Simulation summary

* silver scandium tantalum oxide AgScTa₂O₇ in P4/mmm: DFT-PBEsol calculated E_gap 1.4 eV
* B₅P₃As₂ in R3m, +3% biaxial strain in the (0001) plane, other dimensions held: PBE0 calculated E_gap 2.5 eV
* intermetallic V₂Al₅ in P4/mbm, -0.5% uniaxial strain along [100]: DFT-PBEsol calculated E_gap 0.0 eV
* ruthenium nickel silicide RuNiSi₂ in P2₁: DFT (LDA) calculated E_gap 0.0 eV
* strontium zinc oxide SrZnO₂ in P3m1, at 0.5 GPa: HSE06@PBE calculated E_gap 2.7 eV [measured: SrZnO2 (Pnma): band gap 3.95 eV (nanostructure, optical absorption edge)]
* CuPt-ordered InGaAs2 in R3m, -0.5% biaxial strain in the (0001) plane: LAK calculated E_gap 0.3 eV [measured: Ga0.5In0.5As (alloy): band gap 0.8 eV (polycrystal, 100 K, direct, n = 5e16 to 2.5e18 cm-3, photoconductivity)]
* C40 CrSi₂ in P6₂22, at 1.5 GPa: optB88-vdW calculated E_gap 0.4 eV [measured: CrSi2 (C40, P6222) at ambient pressure: band gap 0.35 eV (single crystal)]
* intermetallic Ag₂CuSn in Pm, +1.6% uniaxial strain along [010]: DFT-PBE calculated E_gap 0.0 eV
* intermetallic PtAgRhAl in Pmmm: DFT-r2SCAN calculated E_gap 0.0 eV
* PtSTe in R3m: r2SCAN+D3(BJ) calculated E_gap 0.0 eV
* GaInNAs in R3m, at 2 GPa: r2SCAN+rVV10 calculated E_gap 0.0 eV
* rock-salt PbTe: HSE06@PBE calculated E_gap 1.0 eV [measured: band gap 0.29 eV (NaCl type, at L)]
* CdPTe3 in R-3: DFT (LDA) calculated E_gap 0.3 eV
* A15 V₃Ga, at 8 GPa: DFT-PBE calculated E_gap 0.0 eV [measured: V3Ga (Pm-3n) at ambient pressure: band gap 0 eV (a metal, no gap)]
* ordered Sc₀.₂₅In₀.₇₅N in Pm3̄m, -3% biaxial strain in the (001) plane: DFT-HSE06 calculated E_gap 1.3 eV
* MoGeSi in I4mm, +4.5% uniaxial strain along [110], other dimensions held: DFT (LDA) calculated E_gap 0.0 eV